DFT results

formula; symmetry; case; theory; remark; computed Eg^dir [eV]; measured
SrMgOS; R3m; -; DFT (PBEsol); -; 2.242; -
ordered Si0.5Ge2.5N4; Pm; -; HSE06@PBE; -; 3.577; -
MgZnO2; Cmmm; started as Cmmm (form 1); LDA (VWN); -; 1.937; MgZnO2 (alloy, P63mc): band gap 4.5 eV (film)
In2Au2O3S3; C2; -; HSE06@PBE; -; 1.595; -
aluminum(III) oxide; R3m; uniaxial strain ∥ [0001]: +2.4%, transverse dimensions constant; HSE06@PBE; -; 5.847; unstrained Al2O3 (α (corundum), R-3c): band gap 9.0 eV (approximate value)
Ga6PAs5; Cm; -; DFT (PBEsol); -; 0.616; -
GeSSe; -; sheet, same cell size and shape as SnSSe; HSE06 hybrid DFT; -; 1.370; -
C40 moly disilicide; -; +3.6% biaxial strain parallel to (0001); PW91; doubtful: the gap is so narrow that the bands may be crossed or inverted; 0.329; -
TiSi2O6; C222; -; DFT (PBE); -; 4.403; -
WMoS3Te; P3m1; +3% biaxial strain in the (0001) plane; PBE0@PBE; -; 2.003; -
LuGaO3; C2/m; -; DFT-LDA; -; 2.816; -
KAu3S2; C2/m; +1.5% uniaxial strain along [001]; PBE0@PBE; -; 2.855; -
Mg2ZnCl6; C2/m; -; PBE+D3(BJ); -; 4.590; -
gallium mononitride; -; uniaxial strain ∥ [0001]: +2%, transverse dimensions constant; HSE06@PBE; -; 2.963; unstrained GaN (hexagonal, P63mc): band gap 3.44 eV (298 K)
KLaTi2O6; I-42m; ε_[001] = +2%, uniaxial; DFT (PBE); -; 2.070; -
monazite-type BiPO4; P21/c; -; PBE+D4; -; 3.622; -
HfSi2O6; C2; on the lattice of TiSi2O6; DFT (PBE); -; 5.349; -
selenium(IV) fluoride; P212121; -; HSE06 hybrid DFT; -; 5.561; -
GeC; P63/mmc; -; r²SCAN+D3(BJ); -; 1.561; -
Mn4O3S3; R32; (0001) biaxial strain, ε∥ = +3%, ε⊥ = 0; r2SCAN meta-GGA; -; 0.469; -
Pb3CdS4; Pmmm; +1% biaxial strain in the (001) plane; RPBE; -; 0.407; -
Pb3AsPO8; R3m; at 4 GPa; r2SCAN meta-GGA; -; 3.881; -
K5CuSb2; R-3m; -2.4% biaxial strain parallel to (0001); DFT-LDA; -; 1.286; -
lithium orthotitanate; Cmcm; ε_[001] = +1%, uniaxial; PBE+U; -; 5.041; -
Li2HgI4; P-42m; -; HSE06 hybrid DFT; -; 2.610; -
B1 lithium chloride; -; (001) biaxial strain, ε∥ = +2%, ε⊥ = 0; WC; -; 6.101; unstrained LiCl (rock salt, Fm-3m): band gap 9.4 eV (mostly low-temperature values)
ordered Sn0.5Ge1.5SiN4; Pm; +1.6% biaxial strain parallel to (001); HSE06@PBE; -; 3.511; -
ordered Ta0.5Nb0.5N; Imm2; (001) biaxial strain, ε∥ = +3%, ε⊥ = 0; HSE06@PBE; -; 1.032; -
HfPtS2Se2; Pm; ε_[010] = -2%, uniaxial; GW (G₀W₀@PBE); -; 1.204; -
MgZn2O3; Cmc21; Cmc21 order with 56% unlike pairs; PBE0@PBE; -; 3.962; MgZn2O3 (alloy, P63mc): band gap 3.99 eV (film, optical transmission)
gallium monosulfide; R-3m; -; HSE06@PBE; -; 2.238; GaS (3-layer polytype, R-3m): band gap 2.55 eV (film, room-temperature photoluminescence)
ordered Na0.5Li0.5NbO2; P-3m1; -; HSE06 hybrid DFT; -; 2.392; -